First-principles data

Ba3ZrTi2O9 (Cmmm, #65) (uniaxial strain ε = -1.5% along [100]) was studied in rigid-ion Morse (force field), where its energy difference ΔE with respect to the unstrained lattice equals 2.519 meV atom⁻¹ and its stress along the uniaxial loading direction (positive for tension) equals -4.033 GPa. Measurements on unstrained BiFeO3 (R3c) find a density of 8.39 g/cm³ (polycrystal, X-ray). Measurements on unstrained BiFeO3 (rhombohedral R3c perovskite) find a = 5.58, c = 13.9 Å (298 K, hexagonal axes). Within GGA-PBE, rhombohedral bismuth iron oxide (R3c, #161) (-1% equibiaxial strain in (10-10)) (remark: not the ground state) is found to have a cell length c of 13.73 Å, a crystallographic density D_x of 8.460 g/cc, a mean nearest-neighbor separation of 2.056 Å, a smallest first-neighbour distance of bismuth of 2.359 Å, a longest Bi–neighbour distance in the first coordination sphere of 2.483 Å and a strain perpendicular to the (10-10) plane of 0.839 %. Within MACE-MPA-0 (machine-learned potential), beta-tritin tetranitride is found to have a formation energy of 0.24 eV/atom. Na2LiCrF6 (Fm-3m) was studied in PBE+U, where its volume equals 12.1 Å³/atom. When CsBr (Pm-3m) is measured, the shear modulus is 8.6 GPa, the Young's modulus is 22.2 GPa (polycrystal, 300 K, Hill average computed from single-crystal elastic constants), the C11 is 30.7 GPa, the C12 is 8.4 GPa (CsCl type, single crystal, 298 K) and the C44 is 7.49 GPa (cubic, single crystal, 298 K). CsCl-type CsBr (Pm-3m) was studied in GGA-PBE, where its shear modulus (VRH average) equals 8.72 GPa, its VRH Young's modulus equals 22.48 GPa, its C11 equals 33.51 GPa, its C12 equals 9.86 GPa and its C44 equals 7.10 GPa. Within r²SCAN+rVV10, Ta2WCN2 (Amm2) is found to have a mean density of states in a window of roughly ±0.2 eV centred on E_F of 0.124 states/eV per atom. Experimentally, MgO (Fm-3m) has an electronic permittivity of 2.95 (rocksalt, single crystal, 295 K, infrared reflectance). Within GGA-PBEsol, periclase (magnesium monoxide) is found to have an average ε_∞ of 3.164. ordered Cd0.5Zn0.5S (P3m1, #156) (+1% equibiaxial strain in (0001), other strain components zero) was studied in LDA, where its hole effective mass m_h* harmonically averaged over directions equals 0.383 m_0, its energy difference ΔE with respect to the unstrained lattice equals 1.824 meV atom⁻¹ and its direction-averaged in-plane stress σ_ip (positive for tension) equals 1.575 GPa. ordered Sn0.5Si0.5O2 (Cmmm, #65) (+0.8% equibiaxial strain in (001)) was studied in LDA, where its energy difference ΔE with respect to the unstrained lattice equals 1.669 meV atom⁻¹ and its direction-averaged in-plane stress σ_ip (positive for tension) equals 3.295 GPa. Within GGA-PBEsol, Sr3Hf2SnO9 (P4/mmm, #123) is found to have a volume of 13.7 Å³/atom. Na2SnAs2 (Ibam, #72) was studied in GGA-PBEsol, where its volume equals 27.9 Å³/atom. Within PBE+D3(BJ), WMoSe4 (P-3m1) (on the lattice of WMoS4) is found to have a mean nearest-neighbor separation of 2.493 Å and an average distance from the Se site to its 3 nearest neighbors of 2.493 Å. Within MACE-MPA-0 (machine-learned potential), Sb4P3Cl3 (Cm, #8) is found to have a softest optical mode frequency at q = 0 (negative if unstable) of 32.60 1/cm. Experimentally, VO2 (P42/mnm) at ambient pressure has a volume of 9.77 Å³/atom (diffraction). vanadium(IV) oxide(R) (6 GPa) was studied in GGA-PBEsol, where its volume equals 9.5 Å³/atom. ordered In0.5Sc0.5N (P3m1, #156) ([1-100] axis strained by +2%, remaining dimensions unchanged) was studied in GGA-PBEsol, where its mean nearest-neighbor separation equals 2.123 Å, its smallest first-neighbour distance of nitrogen equals 2.103 Å and its longest N–neighbour distance in the first coordination sphere equals 2.191 Å. Within LDA, Cd2ZnSTe2 (Imm2) (+2% biaxial strain in the (001) plane) is found to have an energy difference ΔE with respect to the unstrained lattice of 3.447 meV atom⁻¹ and a direction-averaged in-plane stress σ_ip (positive for tension) of 1.038 GPa.